Computed values

Al3C6Hf4 in #194 / MACE-MPA-0 (machine-learned potential) / formation energy: -0.71 eV atom⁻¹
Si2Ti in #225 / PET-MAD-S 1.6 (machine-learned potential) / formation energy: 0.07 eV atom⁻¹ [measured: Si2Ti (Fddd): formation enthalpy -171 kJ/mol (solute-solvent drop calorimetry)]
Hf2WC3 in I4/mmm / WC / formation energy: -0.67 eV atom⁻¹
Al3As3In2Sb2 in #160 / SCAN (remark: doubtful: it includes the strain energy of another functional's geometry) / formation energy: -0.33 eV atom⁻¹